Simulation summary

| crystal | space group | case | theory | remark | result | measured |
|---|---|---|---|---|---|---|
| ordered W₀.₅Mo₀.₅S₂ | - | two-dimensional structure, in-plane strain: +0.75%, biaxial | GGA-PBEsol | - | average nearest-neighbor distance 2.399 angstrom; out-of-plane distance between the outermost atoms 3.111 angstrom; minimum first-shell distance around S 2.396 angstrom; maximum distance from S to its first-shell neighbors 2.404 angstrom | - |
| O4 Ti1 V1 | Cmmm, orthorhombic | -2.4% biaxial strain parallel to (100), zero out-of-plane strain | PBE+U | - | DOS within ~0.2 eV of EF 0.358 states/eV per atom; spin polarization around the Fermi energy 100 %; maximum atom-resolved spin moment 1.039 Bohr magnetons | - |
| InI | Cmcm | +1.6% uniaxial strain along [010] | GGA-PBEsol | - | electron effective mass m* 0.18 mₑ | - |
| Al2 La1 O6 Y1 | I4̄2m, tetragonal | +1.6% biaxial strain parallel to (001), zero out-of-plane strain | GGA-PBEsol | - | calculated direct gap Eg,dir 3.671 eV | - |
| Cs4RhPtF12 | P-3m1 | - | SevenNet-l3i5 (machine-learned potential) | - | Hill-averaged shear modulus GH 6.62 GPa; VRH Young's modulus 17.62 GPa; stiffness matrix element C11 34.77 GPa; stiffness matrix element C12 15.59 GPa; stiffness matrix element C13 10.65 GPa; stiffness matrix element C33 20.15 GPa | - |
| yttrium scandate (YScO₃) | P2/m, monoclinic | - | DFT-LDA | doubtful: it includes the strain energy of another functional's geometry | formation energy -3.8 eV per atom | - |
| triniobium tin (Nb₃Sn) | Pm3̄m, cubic | (111) in-plane biaxial strain of -1% | r²SCAN | doubtful | Fermi velocity averaged over the Fermi surface 3.081 10⁵ m/s | - |
| 1T-hafnium disulfide | - | under uniaxial strain of +2% in the [112̄0] direction | PET-OMat-S+D3(BJ) (machine-learned potential) | - | mean atomic volume 22 Å³ per atom | - |
| Ba2 Cu3 O8 Y1 | P4/mmm, tetragonal | - | SCAN | - | DOS within ~0.4 eV of EF 0.415 states/eV per atom | - |
| Mg1 O3 Zn2 | P3m1, trigonal | - | MACE-MPA-0 (machine-learned potential) | - | incompressibility 128 GPa | - |
| Cd1 Cl6 Ge1 | - | two-dimensional structure | DFT-LDA | - | VBM depth below vacuum 7.6 eV | - |
| Ti4PtZn | C2/m | - | DFT-LDA | - | mean atomic volume 15 Å³ per atom | - |
| Al3 As1 P2 | P3m1, trigonal | -2.4% biaxial strain parallel to (0001), zero out-of-plane strain | GGA-PBEsol | without LO-TO splitting | highest Γ-point phonon frequency 456 cm^-1 | - |
| ordered Mg₀.₁₂₅Cd₀.₅Zn₀.₃₇₅O | Pm, monoclinic | under uniaxial strain of +2.4% in the [001] direction | HSE06@PBE | - | calculated energy band gap 1.8 eV | - |
| zinc germanium nitride (ZnGeN₂) | P3m1, trigonal | - | r²SCAN | doubtful: it includes the strain energy of another functional's geometry | formation energy -0.1 eV per atom | - |
| Cs2AuCuO4 | Amm2 | - | PBEsol+U | - | calculated energy band gap 0.9 eV | - |
| Al1 Ga5 N6 | P3m1, trigonal | - | GGA-PBE | - | mean atomic volume 12 Å³ per atom | - |
| F6 Pt1 Zn1 | R3̄, rhombohedral | - | GGA-PBE | - | mean atomic volume 13 Å³ per atom | volume 12.37 Å³/atom (diffraction) |
| ordered SrZr₀.₅Ti₀.₅O₃ | Pmm2, orthorhombic | - | GGA-PBEsol | doubtful | electron effective mass m* 0.84 mₑ | - |
| Cu3Au-type HfRh₃ | - | - | DFT-LDA | - | DOS within ~0.2 eV of EF 0.924 states/eV per atom; Fermi velocity averaged over the Fermi surface 4.186 10⁵ m/s | - |
| CoZnCr4O8 | F-43m | - | HSE | - | maximum atom-resolved spin moment 2.910 Bohr magnetons | - |
| ordered In₀.₅Ga₀.₅N | R3̄m, rhombohedral | - | r²SCAN | - | calculated energy band gap 1.1 eV | In0.5Ga0.5N (alloy, wurtzite, P63mc): band gap 1.75 eV (film, 295 K, optical absorption) |
| Se1 Te1 Ti1 | - | two-dimensional structure | GGA-PBE | - | DOS within ~0.2 eV of EF 0.428 states/eV per atom; average two-dimensional elastic modulus E2D 47.40 N/m | - |
| alpha-zirconium | P6₃/mmc, hexagonal | - | r²SCAN | - | DOS within ~0.2 eV of EF 0.836 states/eV per atom | - |
| C4 Mo1 Si3 | P3m1, trigonal | - | PET-OMAD-S (machine-learned potential) | without LO-TO splitting | highest Γ-point phonon frequency 883 cm^-1 | - |
| Mg1 Pb2 Se1 Te2 | P3̄m1, trigonal | at the lattice parameters of Pb₂CdSeTe₂ | PET-OMat-S (machine-learned potential) | - | stiffness matrix element C44 26.34 GPa; polycrystalline Poisson's ratio ν (Hill average) 0.284; longitudinal wave speed cL in a polycrystal 3.110 km/s; transverse elastic wave velocity in the polycrystal 1.708 km/s; elastic Debye temperature θD 179.9 K | - |
| Au1 Li1 Sb1 | P4/nmm, tetragonal | - | r²SCAN | - | mean atomic volume 22 Å³ per atom | - |
| HfVO4 | P21/c | - | MACE-MPA-0 (machine-learned potential) | without LO-TO splitting | highest Γ-point phonon frequency 768 cm^-1 | - |
| Cs2CdSe2O6 | R-3m | +1.5% biaxial strain in the (10-10) plane, other dimensions held | HSE06@PBE | - | calculated energy band gap 5.4 eV | - |
| Hf1 Mo1 O8 V2 | Cmmm, orthorhombic | - | GGA-PBE | - | a 6.625 angstrom; lattice parameter b 6.650 angstrom; unit-cell parameter c 6.045 angstrom; density 6.288 g/cc; average nearest-neighbor distance 1.980 angstrom | - |
| B1 Fe3 Ga1 | Pm3̄m, cubic | - | GGA-PBEsol | doubtful | DOS within ~0.2 eV of EF 0.779 states/eV per atom | - |
| SnBi | P63/mmc | - | GGA-PBE | - | DOS within ~0.2 eV of EF 0.536 states/eV per atom | - |